FeCsS$_{2}$ (#71) ((001) plane strained biaxially by -1.5%) was studied in SevenNet-0 (machine-learned potential), where its atomic volume equals 29.0 Å^3/atom. In experiments on unstrained FeCsS2 (Immm), the volume is 28.79 Å³/atom (diffraction). Within r²SCAN, ordered W$_{0.5}$Mo$_{0.5}$O$_{3}$ (#74) ((100) plane strained biaxially by +1%) is found to have an atomic volume of 14.3 Å^3/atom.